Calculated properties

When Ti2VSi2Ge (Cmmm) is calculated with PET-MAD-S 1.6 (machine-learned potential) (remark: without LO-TO splitting), the highest optical phonon frequency at Γ is 371 1/cm. When Ta4SiSe8 (F-43m) is calculated with DFT-PBEsol (remark: without LO-TO splitting), the highest optical phonon frequency at Γ is 323 1/cm. We ran PET-MAD-S 1.6 (machine-learned potential) on ScNbGe (I4/mmm) (remark: without LO-TO splitting) and found that its highest optical phonon frequency at Γ is 234 1/cm. We ran DFT-PBEsol on Zr2CoSi (Pmc21) (remark: without LO-TO splitting) and found that its highest optical phonon frequency at Γ is 368 1/cm. When Ca2Au3Zn6 (P-62m) is calculated with PET-OMat-S (machine-learned potential) (remark: without LO-TO splitting), the highest optical phonon frequency at Γ is 201 1/cm. In the lab, ScVO4 (I41/a) shows a highest zone-centre phonon of 826.1 cm⁻¹ (powder, Raman). We ran DFT-PBEsol on ScVO4 (P2/c) (remark: without LO-TO splitting) and found that its highest optical phonon frequency at Γ is 847 1/cm. When Ga2SSe2 (Cm) is calculated with PET-OMat-S+D3(BJ) (machine-learned potential) (remark: without LO-TO splitting), the highest optical phonon frequency at Γ is 320 1/cm. When CaRuCoSi2 (I-4m2) is calculated with PET-OMat-S (machine-learned potential) (remark: without LO-TO splitting), the highest optical phonon frequency at Γ is 421 1/cm. When V6Ga2C (I4/mmm) is calculated with SevenNet-l3i5 (machine-learned potential) (remark: doubtful: it relaxed to a cell whose proportions differ from the given one's by over 8%; without LO-TO splitting), the highest optical phonon frequency at Γ is 802 1/cm. We ran DFT-PBEsol on TiCo6Al5 (Cmmm) (remark: without LO-TO splitting) and found that its highest optical phonon frequency at Γ is 402 1/cm. We ran DFT-PBEsol on AuGeP2 (I-42d) (remark: without LO-TO splitting) and found that its highest optical phonon frequency at Γ is 356 1/cm. When WMoSSe3 (P21/m) is calculated with rVV10 (remark: without LO-TO splitting), the highest optical phonon frequency at Γ is 385 1/cm. When Ga3SeS2 (Cm) is calculated with rVV10 (remark: without LO-TO splitting), the highest optical phonon frequency at Γ is 332 1/cm. We ran r2SCAN+rVV10 on SnB2O3F2 (P31m) (remark: without LO-TO splitting) and found that its highest optical phonon frequency at Γ is 1021 1/cm. When HfTiSSe3 (Pm) is calculated with rVV10 (remark: without LO-TO splitting), the highest optical phonon frequency at Γ is 298 1/cm. We ran MACE-MPA-0 (machine-learned potential) on InAl4P4As (Imm2) (remark: without LO-TO splitting) and found that its highest optical phonon frequency at Γ is 435 1/cm.